Calculated properties

LiNa3Pu2S6 (C2/m, No. 12) by r²SCAN => total magnetic moment per atom 0.67 μB/atom
Mg3Ni8Y (R3m, No. 160) by r²SCAN => total magnetic moment per atom 0.00 μB/atom
CaO6V4 (P21/m, No. 11) by r²SCAN+U => total magnetic moment per atom 0.00 μB/atom
AuPd4Pt (P4/mmm, No. 123) by r²SCAN => total magnetic moment per atom 0.27 μB/atom
Sc3SiN (P4/mbm) by r²SCAN => total magnetic moment per atom 0.15 μB/atom
Sr2Cu(BO3)2 (C2/m) by r²SCAN+U => total magnetic moment per atom 0.00 μB/atom
PtSi2U2 (C2/m, No. 12) by r²SCAN => total magnetic moment per atom 0.00 μB/atom
F6FrHgNa (P312, No. 149) by r²SCAN => total magnetic moment per atom 0.00 μB/atom
Ba3CdO6Ru (R-3c, No. 167) by r²SCAN => total magnetic moment per atom 0.18 μB/atom
AgEuO8W2 (C2/m, No. 12) by r²SCAN => total magnetic moment per atom 0.50 μB/atom
SrNiPaS3 (Cmcm) by r²SCAN => total magnetic moment per atom 0.00 μB/atom
CoMn5 (P4/mmm, No. 123) by r²SCAN => total magnetic moment per atom 0.78 μB/atom
NbO7P2 (P21, No. 4) by r²SCAN => total magnetic moment per atom 0.10 μB/atom
CrMn2Ni3O24P6 (P1, No. 1) by r²SCAN+U => total magnetic moment per atom 0.39 μB/atom
Ca2Ir3Zn (R-3m) by r²SCAN => total magnetic moment per atom 0.00 μB/atom
Ag2HNi3O12P3 (Ima2, No. 46) by r²SCAN+U => total magnetic moment per atom 0.00 μB/atom
Pt3Ti3Zn2 (Immm, No. 71) by r²SCAN => total magnetic moment per atom 0.00 μB/atom
Fe3Ru (Pmmn, No. 59) by r²SCAN => total magnetic moment per atom 0.00 μB/atom
CaFO4Ru (C2/m, No. 12) by r²SCAN => total magnetic moment per atom 0.00 μB/atom
CuO8Re2 (P-1, No. 2) by r²SCAN+U+rVV10 => total magnetic moment per atom 0.09 μB/atom; vs experiment: CuO8Re2 (C2/m): saturation moment per atom 0.09091 μB (powder, 2 K, VSM M-H curve to 9 T)
GaTi5Zn2 (I4/mmm, No. 139) by r²SCAN => total magnetic moment per atom 0.29 μB/atom
AmFrSe4 (P4/nbm, No. 125) by r²SCAN+rVV10 => total magnetic moment per atom 1.01 μB/atom
AcFeO6Sb (P-31c, No. 163) by r²SCAN+U => total magnetic moment per atom 0.44 μB/atom
B2EuF8 (C2/m, No. 12) by r²SCAN => total magnetic moment per atom 0.64 μB/atom